lead hafnate(010) surface [P2₁/m], 8.6 Å slab by TASK → theoretical smallest valence-to-conduction band gap at the same k-point 4.325 eV; vs measured: bulk PbHfO3 (perovskite, Pbam): band gap = 3.4 eV (optical measurement)